First-principles data

When ScNbF₇ (scandium niobium fluoride) (space group Fmmm) is calculated with r2SCAN+rVV10, the volume is 13.2 Å³ per atom.

When ZrOSe (space group P2₁3) is calculated with r2SCAN+rVV10, the net magnetic moment is 0.00 μB per atom.

We ran r2SCAN+U on BaNi₂SiO₆ (space group P1) and found that its formation energy is -2.09 eV per atom.

We ran r2SCAN+rVV10 on Bi₂SnS₅ (bismuth tin sulfide) (space group Pbam) and found that its net magnetic moment is 0.00 μB per atom.

We ran HSE06 hybrid DFT on Al₃P₃N₈ (space group P1̄) (no spin) and found that its volume is 10.6 Å³ per atom.

We ran r2SCAN+U on the (110) surface of MnFe2O4 (space group Imma) and found that its ionization potential is 4.97 eV.

We ran r2SCAN meta-GGA on Ba3CaSi2O8 (space group P-3m1) and found that its density is 4.95 g/cm³, its energy above competing phases is -9 meV/atom and its cohesive energy is 6.16 eV/atom.

When the (101) surface of CaMgRe₂O₆ (calcium magnesium rhenium oxide) (space group Pmc2₁) is calculated with r2SCAN meta-GGA (remark: perhaps lowered by a distortion), the surface energy is 1.50 J/m².

We ran r2SCAN meta-GGA on WMo₂N₆ (tungsten molybdenum nitride) (space group P1̄) and found that its net magnetic moment is 0.00 μB per atom.

We ran r2SCAN meta-GGA on the (112) surface of NbMnAs (space group Pnma) and found that its work function is 4.15 eV.

When AlV₂O₄ (aluminum vanadium oxide) (space group P4₁22) is calculated with a test of r2SCAN+U's magnetic order (no splitting calculated) (remark: not an altermagnet), the mean altermagnetic splitting in HSE06 is 0.000 eV.

We ran r2SCAN+rVV10 on Y₂ZrGeTe₆ (space group C2) and found that its volume is 32.9 Å³ per atom.

When intermetallic Ti₂NbV (space group Imm2) is calculated with r2SCAN meta-GGA, the volume is 16.9 Å³ per atom.

When Cu4HgSi2Te7 (space group C2) is calculated with r2SCAN+rVV10, the net magnetic moment is 0.00 μB per atom.

When La₇B (lanthanum boride) (space group C2/m) is calculated with r2SCAN meta-GGA, the net magnetic moment is 0.00 μB per atom.

When ordered Ga₀.₅Al₁.₅O₃ (space group P1̄) is calculated with derived from DFT (r2SCAN), the band gap of the r2SCAN run from which G0W0 starts is 4.67 eV.

We ran r2SCAN meta-GGA on La₄Mo₆O₁₉ (lanthanum molybdenum oxide) (space group I23) (remark: the magnetic order is undecided) and found that its largest atomic moment is 0.27 μB, its magnetisation is 0.00 T, its size of the spin polarisation at Fermi level is 0.00 % and its lead of parallel spins over the best other order is -4 meV per magnetic atom.

When CuInZrTe₄ (copper indium zirconium telluride) (space group Pc) is calculated with r2SCAN+rVV10, the volume is 29.9 Å³ per atom.

When NbV2Mn4Ga (space group I4/mmm) is calculated with r2SCAN meta-GGA, the shear modulus is 73 GPa and the Young's modulus is 180 GPa.

When BaSrLaMnSiHF₄ (space group R3m) is calculated with r2SCAN meta-GGA, the volume is 18.6 Å³ per atom.

We ran r2SCAN meta-GGA on intermetallic Ni₄Pd₁₃Sn₃ (space group Pmm2) and found that its density is 11.13 g/cm³, its energy above competing phases is 34 meV/atom, its cohesive energy is 4.36 eV/atom and its states at Fermi level is 0.48 per eV per atom.

We ran r2SCAN meta-GGA on Sc₂WCoOs₄B₂ (space group P4/mbm) (plane: (0 0 1), along: 1 0 0) and found that its ideal shear strength of the (001) planes along a is 30.1 GPa and its shear strain at the peak stress is 25 %.

We ran r2SCAN meta-GGA on Cu₂Cr₃TeS₄ (space group P6/mmm) and found that its volume is 23.9 Å³ per atom.

We ran r2SCAN+rVV10 on Zr2WO7 (space group P21/c) and found that its formation energy is -3.20 eV per atom.

When ordered CsGe₀.₂₅Si₀.₇₅ (space group P4̄3n) is calculated with r2SCAN meta-GGA, the net magnetic moment is 0.00 μB per atom.

When TaWNi6 (space group Pmm2) is calculated with r2SCAN meta-GGA, the formation energy is -0.21 eV per atom.

When SrCa₂BiN₃ (strontium calcium bismuth nitride) (space group C2/m) is calculated with HSE06 hybrid DFT, the density is 4.64 g/cm³.

When IrCuSi₂ (iridium copper silicide) (space group P2₁) is calculated with r2SCAN meta-GGA, the formation energy is -0.24 eV per atom.

When Mn4C3N (space group P-43m) is calculated with r2SCAN meta-GGA, the theoretical band gap is 0.00 eV.

We ran r2SCAN meta-GGA on intermetallic HfMn₂ (space group R3̄m) and found that its formation energy is -0.15 eV per atom. When HfMn2 (P63/mmc) is measured, the formation enthalpy is -0.2104 eV/atom (powder, high-temperature direct synthesis calorimetry).

We ran r2SCAN+rVV10 on InBS₃ (space group Cc) and found that its formation energy is -0.59 eV per atom.

We ran r2SCAN+rVV10 on Cu5InTe4 (space group P1) and found that its formation energy is -0.14 eV per atom.